| Formula | Space group | System | measured | Method | Remark | Result |
|---|---|---|---|---|---|---|
| cubic TiRh7 | Fm-3m, no. 225 | +1% equibiaxial strain in (110) | - | SevenNet-l3i5 (machine-learned potential) | - | volume 14.5 Å^3/atom |
| tetragonal Sr3Al2O6 (tristrontium aluminate) | I4/mmm, no. 139 | - | - | SevenNet-0 (machine-learned potential) | - | C44 64.44 GPa; ν (Hill average) 0.265; aggregate compressional wave velocity VP 6.601 km/s; vt (polycrystal) 3.732 km/s; Debye temperature from elastic constants 522.0 K |
| monoclinic Sr5N2Se2 | C2/m, no. 12 | at 6 GPa | - | LDA | - | direction-averaged hole mass mh (harmonic mean) 0.989 m_e |
| trigonal Ta3TiC2Pb2 | P3m1, no. 156 | - | - | PET-OMat-S (machine-learned potential) | - | E_form -0.32 eV/atom |
| ZrNbNi12Sb2 | I4/mmm | - | - | PBEsol | - | compression modulus 199 GPa |
| tetragonal MoIr5Si4 | P4/mmm, no. 123 | - | - | MACE-MPA-0 (machine-learned potential) | - | E_form -0.37 eV/atom |
| tetragonal TaV7 | I4/mmm, no. 139 | - | - | PBEsol | - | calculated density 8.221 g cm⁻³; average nearest-neighbor distance 2.576 Å; unit-cell edge length a 4.248 Å; c lattice constant 12.03 Å; average nearest-neighbor distance at the 8-coordinate V site 2.599 Å |
| trigonal ZnGeSe | P3m1, no. 156 | - | - | LDA | - | C13 55.48 GPa; C33 118.3 GPa; C44 50.20 GPa; ν (Hill average) 0.279; aggregate compressional wave velocity VP 4.316 km/s; vt (polycrystal) 2.391 km/s |
| cinnabar-type mercury selenide | - | - | HgSe (F-43m): band gap = 0.0 eV (zero-gap material) | GW (G0W0 from PBE) | - | computed energy gap 1.40 eV |
| hexagonal TiAgAl | P63/mmc, no. 194 | - | - | PET-OMat-S (machine-learned potential) | - | E_form -0.18 eV/atom |
| orthorhombic Hf3Ti2In3 | Immm, no. 71 | - | - | SOGGA | - | average DOS within approximately ±0.2 eV of the Fermi level 0.824 states/eV per atom |
| perovskite potassium zinc fluoride | - | - | volume = 13.29 Å³/atom (diffraction) | r2SCAN | - | volume 13.3 Å^3/atom |
| monoclinic CaNi2Sb2 | C2/m, no. 12 | - | - | PET-OMat-S (machine-learned potential) | without LO-TO splitting | highest Γ-point phonon frequency 243 cm-1 |
| monoclinic Ba2BiTaO6 | C2/m, no. 12 | +1.5% equibiaxial strain in (010) | - | GLLB-SC | - | conduction-band effective mass 0.60 m_e |
| monoclinic Pb6STe5 | C2/m, no. 12 | +2% biaxial (010) strain at constant perpendicular cell length | - | r2SCAN | - | average nearest-neighbor distance 3.207 Å; smallest first-neighbour distance of sulfur 3.102 Å; maximum first-shell S–neighbour separation r_max 3.132 Å |
| Co5AgCu | I4mm | - | - | SevenNet-0 (machine-learned potential) | - | volume 12.2 Å^3/atom |